{"formula": "NiMn(OH)6", "sg": "P1, no. 1", "xc": "r2SCAN+U+rVV10", "mass density [g/cm^3]": 3.70, "E_hull (compound itself excluded from the hull) [meV atom⁻¹]": 5}
{"formula": "uranium(III) nitride (UN)", "sg": "R-3m, no. 166", "xc": "r2SCAN meta-GGA", "max. atomic moment [μB]": 1.55, "saturation magnetization [T]": 0.00, "absolute spin polarisation at the Fermi level [%]": 0.0, "magnetic energy difference ΔE = E_other − EFM (lowest-energy other order) [meV per magnetic atom]": -16, "experiment": "UN (Fm-3m): ordered moment = 0.75 μB (for U)"}
{"formula": "Ti7F27", "sg": "C2, no. 5", "xc": "r2SCAN+U", "remark": "the magnetic order is undecided", "net magnetic moment μ [μ_B/atom]": 0.0}
{"formula": "MoSbTe2", "sg": "P-3m1, no. 164", "xc": "r2SCAN+D4", "heat of formation [eV atom⁻¹]": -0.1}
{"formula": "ScPtSi", "sg": "P-62m, no. 189", "xc": "r2SCAN meta-GGA", "heat of formation [eV atom⁻¹]": -1.2}
{"formula": "2H-cadmium diiodide", "xc": "r2SCAN+rVV10", "heat of formation [eV atom⁻¹]": -0.7, "experiment": "formation enthalpy = -203 kJ/mol (CdI2 type)"}
{"formula": "NaCl-type erbium monosulfide", "xc": "r2SCAN meta-GGA", "remark": "4f moments left out", "net magnetic moment μ [μ_B/atom]": 0.0}
{"formula": "dirubidium manganese tetrachloride (Rb2MnCl4)", "sg": "I4/mmm, no. 139", "xc": "r2SCAN+U+rVV10 fit to orders, Monte Carlo", "T_N from exchange constants fitted to spin-configuration energies [K]": 49, "experiment": "Néel temperature = 57 K (roughly, by neutron diffraction)"}
{"formula": "Pr2ScNbAs2", "sg": "P-4m2", "xc": "r2SCAN meta-GGA", "remark": "4f moments left out; the magnetic order is undecided", "net magnetic moment μ [μ_B/atom]": 0.2}
{"formula": "lanthanum tungsten nitride (LaWN3)", "sg": "Pna21, no. 33", "case": "gap: G0W0, wavelength: 589, thickness: 500", "xc": "G0W0@r2SCAN", "calculated Eg (G0W0, target gap for shifting the spectrum) [eV]": 1.40, "experiment": "LaWN3 (R3c): band gap = 1.2 eV (powder)"}
{"formula": "scheelite hafnium germanate", "xc": "PBEsol, Reuss's bound at 300 K", "PBEsol-calculated K_Reuss at 300 K [GPa]": 221.3, "experiment": "bulk modulus = 242 GPa (high-pressure angle-dispersive powder X-ray diffraction)"}
{"formula": "Rb2TcI6", "sg": "I4/m", "xc": "r2SCAN+rVV10", "heat of formation [eV atom⁻¹]": -0.9}
{"formula": "LaMgZn", "sg": "P-62m, no. 189", "xc": "DFT (PBE)", "mass density [g/cm^3]": 4.98, "E_coh [eV atom⁻¹]": 2.55, "density of states at the Fermi level [per eV per atom]": 0.97}
{"formula": "CaRh2O4", "sg": "Pnma, no. 62", "xc": "HSE06 hybrid DFT", "calculated minimum vertical gap between the valence and conduction bands [eV]": 2.80, "mass density [g/cm^3]": 6.87}
{"formula": "Sr2HfGeO6", "sg": "C2/m", "xc": "HSE06+D3", "atomic volume [A^3/atom]": 12}
{"formula": "alabandite (manganous sulfide)", "xc": "r2SCANh", "r2SCANh band gap [eV]": 2.71}
{"formula": "ytterbium vanadate (YbVO4)", "sg": "Cmcm, no. 63", "xc": "r2SCAN meta-GGA", "max. atomic moment [μB]": 0.94}
{"formula": "CsCo2O4", "sg": "I-4", "xc": "r2SCAN+U", "atomic volume [A^3/atom]": 20}
{"formula": "CsSr2GdTe4", "sg": "I4/mmm", "xc": "r2SCAN+rVV10", "max. atomic moment [μB]": 7.03, "saturation magnetization [T]": 0.00, "magnetic energy difference ΔE = E_other − EFM (lowest-energy other order) [meV per magnetic atom]": -4.6}
{"formula": "NiBe3P2", "sg": "Pn-3m, no. 224", "xc": "r2SCAN meta-GGA", "heat of formation [eV atom⁻¹]": -0.2}
{"formula": "VRe4N3", "sg": "P-6m2, no. 187", "xc": "r2SCAN meta-GGA", "atomic volume [A^3/atom]": 11}
{"formula": "LiCaSb", "sg": "P-62m, no. 189", "xc": "r2SCAN meta-GGA", "mass density [g/cm^3]": 3.72, "E_coh [eV atom⁻¹]": 3.17}
{"formula": "YAgSn", "sg": "P63mc, no. 186", "xc": "r2SCAN meta-GGA", "G-modulus [GPa]": 46, "E [GPa]": 115}
{"formula": "YOsIrSi", "sg": "F-43m", "xc": "r2SCAN+rVV10", "mass density [g/cm^3]": 13.10, "E_hull (compound itself excluded from the hull) [meV atom⁻¹]": 586, "E_coh [eV atom⁻¹]": 6.61}
{"formula": "Gd2PtAl6Si4", "sg": "R-3m, no. 166", "xc": "DFT (PBE)", "mass density [g/cm^3]": 5.05, "E_hull (compound itself excluded from the hull) [meV atom⁻¹]": -11, "E_coh [eV atom⁻¹]": 4.51, "density of states at the Fermi level [per eV per atom]": 0.29}
{"formula": "ThNiBeSi2", "sg": "I-4m2, no. 119", "xc": "r2SCAN meta-GGA", "atomic volume [A^3/atom]": 16}
{"formula": "NdSeS", "sg": "Immm", "xc": "HSE06 hybrid DFT", "remark": "4f levels left out", "calculated band gap [eV]": 1.6}
{"formula": "NaRuSb", "sg": "P4/nmm, no. 129", "case": "nonmagnetic calculation", "xc": "r2SCAN meta-GGA", "incompressibility [GPa]": 49}
{"formula": "NaFe4S4", "sg": "Cmmm", "xc": "r2SCAN+rVV10", "heat of formation [eV atom⁻¹]": -0.6}
{"formula": "BaB2Se4", "sg": "Cc", "xc": "DFT (PBE)", "calculated minimum vertical gap between the valence and conduction bands [eV]": 2.34}
{"formula": "Yb3As2", "sg": "R-3, no. 148", "xc": "r2SCAN meta-GGA", "atomic volume [A^3/atom]": 25}
{"formula": "VF3", "sg": "Pm-3m", "xc": "r2SCAN meta-GGA", "mass density [g/cm^3]": 3.15, "E_hull (compound itself excluded from the hull) [meV atom⁻¹]": 38, "E_coh [eV atom⁻¹]": 5.07, "density of states at the Fermi level [per eV per atom]": 0.81, "experiment": "VF3 (R-3c): cohesive energy = 5.09 eV per atom (heats of formation); VF3 (rhombohedral, R-3c): density = 3.46 g/cm³ (X-ray)"}